Simulation summary

DFT-PBEsol predicts that WSiC2 (space group P3m1, #156) (external pressure of 16 GPa) has a volume of 11 Å³/atom.

DFT-r2SCAN gives HfTiS4 (space group P21/m) a volume of 19 Å³/atom.

DFT-PBEsol gives ZrN (space group P63/mmc, #194) (+1% axial strain in the [0001] direction) a volume of 12 Å³/atom. In experiments on unstrained ZrN (Fm-3m), the volume is 11.99 Å³/atom (diffraction).

DFT-PBEsol predicts that In5B3N8 (space group Cmm2, #35) has a volume of 11 Å³/atom.

PET-OMAD-S (machine-learned potential) predicts that galena (PbS) (space group Fm-3m) (at 6 GPa) has a volume of 23 Å³/atom. Experimentally, PbS (Fm-3m) at ambient pressure has a volume of 25.98 Å³/atom (200 K, diffraction).

PET-MAD-S 1.6+D3(BJ) (machine-learned potential) gives Hf3ZrO8 (space group P-42m, #111) ((001) in-plane biaxial strain of -1.2%) a volume of 11 Å³/atom.

DFT-PBEsol predicts that MnPt5Ni6 (space group P4/mmm) has a volume of 13 Å³/atom.

WC predicts that GaAl2Sb3 (space group P3m1, #156) has a volume of 29 Å³/atom.